Computed values

| formula | space group | system | theory | calculated band-gap energy [eV] | expt. |
|---|---|---|---|---|---|
| rhombohedral KGdS2(11-20) surface | R-3m | thickness t = 6.1 Å | HISS | 2.85 | KGdS2 (R-3m): band gap 3.76 eV (doped, band edge in photoluminescence excitation) |
| tetragonal TiPtAu(110) surface | P4/nmm | thickness t = 9.5 Å | r2SCAN+rVV10 | 0.00 | - |